Simulation summary

zinc-blende HgSe (space group F-43m) | B3LYP (remark: without LO-TO splitting) | highest zone-center phonon frequency: 105 cm-1; vs experiment: highest zone-centre phonon 133 cm⁻¹ (90 K, Raman scattering)